DFT results

compound; space group; functional; result; experimental value
Li2MnBr4; Cmmm; r2SCAN+U+rVV10; "mass density 3.97 g cm⁻³; E_hull (compound itself excluded from the hull) 0 meV atom⁻¹"; -
BaHPO3; R3m, #160; r2SCAN+rVV10; "mass density 4.20 g cm⁻³; E_hull (compound itself excluded from the hull) 68 meV atom⁻¹; cohesion energy 5.23 eV atom⁻¹"; -
LiHfON; Pmmn; r2SCAN+D4; volume per atom 10.6 Å³/atom; -
SiAs; P63/mmc, #194; r2SCAN+rVV10; ΔEf -0.10 eV atom⁻¹; -
Cs2AgSbBr6; P-3m1, #164; hybrid DFT (HSE06); calculated direct gap Eg^dir 3.38 eV; -
TaSiC2; P3m1; r2SCAN+rVV10; "plasmonic FOM (−Re ε/Im ε) at 633 nm 0.00; optical reflectance for 633 nm light 45 %"; -
ScBe2; Fd-3m, #227; DFT (r2SCAN); "mass density 2.71 g cm⁻³; cohesion energy 3.97 eV atom⁻¹; electronic density of states at the Fermi level N(EF) 0.388 per eV per atom"; -
CaPdSn; F-43m, #216; r2SCAN, from the optical spectrum; Drude plasma frequency 5.27 eV; -
CaRhBi; F-43m; DFT (r2SCAN); volume per atom 24.6 Å³/atom; -
Li2Hf(CN2)3; R-3c, #167; DFT (r2SCAN); calculated Eg 3.07 eV; -
Ni(CN)2; Fmm2; hybrid DFT (HSE06); calculated direct gap Eg^dir 4.46 eV; Ni(CN)2 (I41/amd): band gap = 2.0 eV (powder, diffuse reflectance edge)
Cu2CdO2; C222; hybrid DFT (HSE06); calculated Eg 1.04 eV; -